{"compound": "BeSSe2Zn2", "space_group": "Imm2, #44", "system": "(100) slab, 3.8 Å thin film", "method": "DFT-HSE06", "EA [eV]": 2.64}
{"compound": "MgN8Sc6Sn", "space_group": "P-42m, #111", "system": "point defect Nb_Sn, 1/4 substitution", "method": "r2SCAN+D3(BJ)-ATM", "remark": "doubtful", "total spin moment ms of the cell [Bohr magnetons]": 0.406, "largest atomic spin magnetic moment [Bohr magnetons]": 0.033}
{"compound": "MnMoV2", "space_group": "Pmma, #51", "method": "PET-OMat-S (machine-learned potential)", "atomic volume [Å³ per atom]": 13.2}
{"compound": "InGaSe3", "space_group": "Cc", "system": "(010) surface, 17.9 Å film", "method": "DFT-HSE06", "calculated band-gap energy [eV]": 1.97}
{"compound": "AgMg6Rh", "space_group": "I4/mmm, #139", "system": "neutral point defect Vac_Rh, 72-atom host supercell", "method": "HISS", "DOS within ~0.4 eV of EF [states/eV per atom]": 0.285}
{"compound": "Ag4RuY5", "system": "(101)-oriented slab, ~10 Å thick, indexed on the ordered crystal's axes", "method": "DFT-HSE06", "DOS within ~0.2 eV of EF [states/eV per atom]": 0.602}
{"compound": "inverse Heusler Fe2CoSi", "space_group": "F-43m", "system": "neutral Co vacancy, 32-atom cell, from the pure elements", "method": "r2SCAN+rVV10", "remark": "doubtful: it includes the strain energy of another functional's geometry", "ΔEf [eV]": 1.91}
{"compound": "CuTe4Zr2", "space_group": "Fd-3m, #227", "method": "r2SCAN+SOC", "DOS within ~0.4 eV of EF [states/eV per atom]": 0.473}
{"compound": "AgLaPb", "system": "(11-20)-oriented slab, ~7 Å thick, outermost Ag replaced by Cu", "method": "DFT-PBEsol", "⟨dNN⟩ [Å]": 2.904, "thickness between the outermost atoms [Å]": 5.192, "nearest-neighbour distance from a substitution site to the rest of the slab [Å]": 2.777}
{"compound": "F2HfO6P2", "space_group": "P-3m1, #164", "system": "two-dimensional crystal, number of layers: 1", "method": "HISS+SOC", "VBM depth below vacuum [eV]": 9.99}
{"compound": "Mo2Ni", "space_group": "I4/mcm", "method": "DFT-PBEsol", "calculated band-gap energy [eV]": 0.00}
{"compound": "Al2Au3Zr", "space_group": "P63/mmc, #194", "system": "point defect Pt_Au (11-fold site), 1/18 substitution", "method": "DFT-r2SCAN", "lattice constant a [Å]": 4.408, "unit-cell parameter c [Å]": 12.46, "mean distance between the dopant and its 11 nearest neighbours [Å]": 2.821, "change in average atomic volume [%]": -0.332}
{"compound": "Cr2GeSe6V", "space_group": "R3, #146", "system": "neutral point defect H_i, 40-atom host supercell", "method": "PBEsol+DMFT", "highest long-lived on-site d-electron moment in the paramagnetic (PM) phase [Bohr magnetons]": 3.280, "max. instantaneous d moment [Bohr magnetons]": 3.503}
{"compound": "SnZnS2", "space_group": "P63mc", "system": "O substituting for S (4-fold site), 6.25% O", "method": "optB86b-vdW", "calculated widest DOS gap near the Fermi level EF [eV]": 0.561, "calculated E_LUMO − E_HOMO [eV]": 0.561}
{"compound": "Mn2S4Ti", "space_group": "C2/m, #12", "system": "(010) slab, 4.9 Å thin film", "method": "DFT-PBEsol", "WF [eV]": 5.12}
{"compound": "CuGd3O6", "space_group": "P-1, #2", "system": "(110) slab, 5.9 Å thin film", "method": "DFT-r2SCAN", "VBM depth below vacuum [eV]": 5.62}
{"compound": "AgCuSn", "space_group": "F-43m", "method": "r2SCAN+rVV10", "DOS within ~0.4 eV of EF [states/eV per atom]": 0.351}
{"compound": "ordered Cd0.5Hg0.5S0.25Te0.75", "space_group": "P1, #1", "method": "DFT-HSE06", "calculated widest DOS gap near the Fermi level EF [eV]": 0.329, "calculated E_LUMO − E_HOMO [eV]": 0.329}
{"compound": "orthorhombic magnesium germanium nitride", "space_group": "Pna21, #33", "system": "point defect Sn_Ge, 1/8 substitution", "method": "DFT (LDA)", "calculated widest DOS gap near the Fermi level EF [eV]": 2.551, "calculated E_LUMO − E_HOMO [eV]": 2.551, "measured": "MgGeN2 (Pna21): band gap = 4.28 eV (film, optical transmittance)"}
{"compound": "Al5InGa2Te4Se4", "space_group": "Pm", "method": "PET-MAD-S 1.6+D3(BJ) (machine-learned potential)", "bulk elastic modulus [GPa]": 27}
{"compound": "TaRhCu2Ni2", "space_group": "Imm2", "method": "DFT-PBEsol", "isotropic aggregate VP [km s⁻¹]": 5.640, "transverse acoustic velocity vT in polycrystalline form [km s⁻¹]": 2.993, "θD from elastic constants [K]": 433.7}
{"compound": "orthorhombic ruthenium diboride", "system": "point defect Mg_Ru, 1/8 substitution", "method": "DFT-HSE06", "DOS within ~0.4 eV of EF [states/eV per atom]": 0.156}
{"compound": "AgScTe2", "space_group": "R3m, #160", "system": "neutral point defect Vac_Sc, 28-atom host supercell, chemical potentials taken from the elemental phases", "method": "DFT-r2SCAN", "ΔEf [eV]": 5.14}
{"compound": "Nb6PdW", "space_group": "I4/mmm, #139", "system": "point defect Zr_Nb (next to 12 Nb, 1 Pd and 1 W), 1/24 substitution", "method": "r2SCAN+SOC", "DOS within ~0.4 eV of EF [states/eV per atom]": 0.815}